Calculated properties

* moganite (SiO2) (space group C2/c), (001) surface, 13.7 Å film: r2SCAN meta-GGA mean distance to the nearest neighbour 1.585 Å, distance between the film's outermost nuclei 12.47 Å, shortest distance between two atoms 1.528 Å
* SrCaSbI (space group P4/mmm), (110) surface, 13.2 Å film: PBE+D4 surface energy 0.37 J/m2
* LiBO2 (space group P2_1/c): GGA-PBEsol volume 9.2 Å³/atom [experimental value: volume 9.26 Å³/atom (diffraction)]
* SnGeSi2O8 (space group Pmmm): r2SCAN meta-GGA volume 9.3 Å³/atom
* ordered HgS0.2Se0.8 (11-20) surface (space group R3m), 4.3 Å thick: WC ionization potential 5.33 eV
* w-BN (space group P63mc), (11-20) surface, 12.8 Å film: SCAN (remark: doubtful: it includes the strain energy of another functional's geometry) surface energy 2.41 J/m2
* CuAu-ordered Al0.5Ga0.5N: r2SCAN meta-GGA shear modulus (Hill average) 118.7 GPa, Young's modulus (Hill average) 297.5 GPa, energy of mixing from GaN and AlN in the F-43m structure 0.991 meV/atom, Poisson's ratio (Hill average) 0.254, longitudinal speed of sound in a polycrystal 8.706 km/s, transverse speed of sound in a polycrystal 5.001 km/s
* ordered Na2S0.5Se0.5 (101) surface (space group P4/mmm), 15.3 Å thick: LAK theoretical band gap 2.86 eV
* SnSi2 (11-20) surface (space group P3m1), 8.2 Å thick hydrogen-passivated film: r²SCAN+D3(BJ) (remark: doubtful: it includes the strain energy of another functional's geometry) surface energy relative to the bulk and H2 molecules 0.246 J/m²
* Mo3ReS8 (space group Pm), sheet, 1 layer: PET-OMat-S (machine-learned potential) (remark: doubtful: it includes the strain energy of another functional's geometry) formation energy -0.77 eV/atom
* InGaAsSb (11-20) surface (space group R3m), 8.8 Å thick: RPBE theoretical smallest direct gap 0.764 eV
* BaCaGa4P4 (11-20) surface (space group P-3m1), 5.9 Å thick: r2SCAN meta-GGA work function 3.98 eV
* In5P2As2Sb (space group I-4m2): DFT-LDA lattice constant a 4.275 Å, lattice constant c 30.14 Å, density 5.473 g/cm³, mean distance to the nearest neighbour 2.593 Å, shortest distance between two atoms 2.558 Å
* pyrite-type HAlO2 (001) surface, 4.8 Å thick: GGA-PBEsol theoretical band gap 4.32 eV
* SnCO4 (space group I-4), (100) surface, 4.8 Å film: GGA-PBE surface energy 0.51 J/m2
* NiNbO4 (001) surface (space group P2/c), 5.0 Å thick: r2SCAN meta-GGA electron affinity 6.47 eV